Simulation summary

We ran revTPSS on Hf2ZrC3 [P2/m] and found that its density of states within about 0.4 eV of the Fermi level is 0.146 states/eV per atom.
We ran MS2 on KBa2Ta3O9 [P-3m1] (remark: doubtful: it includes the strain energy of another functional's geometry) and found that its formation energy is -2.99 eV per atom.
We ran DFT (PBEsol) on GaBP2 [R3m] (+1% [0001] uniaxial strain) and found that its energy relative to the unstrained cell is 1.260 meV/atom and its uniaxial stress, positive in tension is 2.610 GPa.
We ran DFT (PBEsol) on rock salt vanadium(II) oxide ((110) biaxial strain, ε = +1.5%) and found that its volume is 9.3 Å³ per atom. In the lab, unstrained VO (Fm-3m) shows a volume of 8.57 Å³/atom (diffraction).
When SrTlNiF6 [P-31c] is calculated with PBE+U, the lattice constant a is 5.831 Å and the lattice constant c is 10.17 Å.
We ran GFN1-xTB (tight binding) on B4SbN3 [P-43m] and found that its volume is 8.7 Å³ per atom.
We ran MACE-MPA-0 (machine-learned potential) on Cr2Fe2C [P4/mmm] (+1% [001] uniaxial strain) and found that its volume is 10.7 Å³ per atom.
When a sheet of CaH2O2 (biaxially strained in plane by +3%) is calculated with DFT (r2SCAN), the electron affinity is 0.81 eV.
When ordered Ba0.5Sr0.5TiO3 [Amm2] ((010) biaxial strain, ε = -0.5%) is calculated with DFT (PBEsol), the volume is 12.2 Å³ per atom.
When Mg2ZnGe [Cmcm] is calculated with SevenNet-0 (machine-learned potential) (remark: doubtful: it relaxed to a cell whose proportions differ from the given one's by over 8%), the bulk modulus is 54 GPa.
When cubic HfO2 [Fm-3m] (at 16 GPa) is calculated with hybrid DFT (HSE06), the calculated smallest direct gap is 5.756 eV. In the lab, HfO2 (phase not stated) at ambient pressure shows a smallest direct gap of 5.9 eV.
When Na2LiF3 [P-3m1] ((0001) biaxial strain, ε = -2%) is calculated with HSE06@PBE, the calculated band gap is 8.88 eV.
When ScSi2TaO8 [I-4m2] is calculated with MACE-MPA-0+D3(BJ) (machine-learned potential), the elastic constant C44 is 91.46 GPa, the Poisson's ratio (Hill average) is 0.301, the longitudinal speed of sound in a polycrystal is 8.038 km/s, the transverse speed of sound in a polycrystal is 4.291 km/s and the elastic Debye temperature is 650.0 K.
We ran MACE-MPA-0+D3(BJ) (machine-learned potential) on MgCdZn2Te4 [Pm] and found that its lowest optical phonon at the zone centre (negative if imaginary) is 26.85 cm⁻¹.
We ran DFT (PBE) on ordered Na0.25Li1.75O [Cm] ((010) biaxial strain, ε = +0.5%) and found that its energy relative to the unstrained cell is 0.187 meV/atom and its mean in-plane stress, positive in tension is 0.640 GPa.
We ran PET-MAD-S 1.6 (machine-learned potential) on Tl2SnPbI6 [P4/mmm] and found that its lowest optical phonon at the zone centre (negative if imaginary) is -41.03 cm⁻¹.